Calculated properties

Crystal  Space group  System  Functional  Remark  Cell volume per atom [Å³/atom]  lab value
Ag1 In1  P-3m1, trigonal  biaxially strained by +2% in the (0001) plane  PBE  -  22  -
CdI2-type HfS2  -  biaxially strained by -2% in the (0001) plane  PET-MAD-S 1.6+D3(BJ) (machine-learned potential)  -  22  -
Ni1 Ru1  P4/mmm, tetragonal  -  r²SCAN  -  12  -
C1 Pb1 Si1 Sn1  P3m1, trigonal  -  LDA  -  19  -
rock-salt ZrN  Fm-3m  -  PBE  doubtful  12  volume = 11.99 Å³/atom (diffraction)
ordered ZnSe0.5Te0.5  P3m1, trigonal  -  Stillinger-Weber (force field)  -  26  -
Co1 Cu2 Ni2  R3m, rhombohedral  biaxially strained by +0.75% in the (0001) plane  r²SCAN  -  11  -
Ba3RuTi2O9  P4/mmm  -  SevenNet-0 (machine-learned potential)  -  13  -
Mo2Ru2CN3  P3m1  -  PBE  -  10  -
Br6 Cs2 In1 Tl1  Fm-3m, cubic  P = 1.5 GPa  PBEsol  -  35  -
SiO2  C2/c  -0.75% uniaxial strain along [100]  Tersoff (force field)  -  16  unstrained SiO2 (P3221): volume = 12.55 Å³/atom (diffraction)
ordered Sn0.5Si0.5O2  F222, orthorhombic  -  MACE-MPA-0 (machine-learned potential)  -  18  -
As2 Ga4 N1 P1  Pmm2, orthorhombic  -  PBE+D3(BJ)  -  20  -
ordered Sb0.5P1.5Al  P3m1, trigonal  -  PBE  -  24  -
Cd6 S1 Se1 Te4  P3, trigonal  uniaxial strain ∥ [1-100]: -2.4%  r²SCAN  -  32  -
Ru1 W3  P2/m, monoclinic  -  PBEsol  -  15  -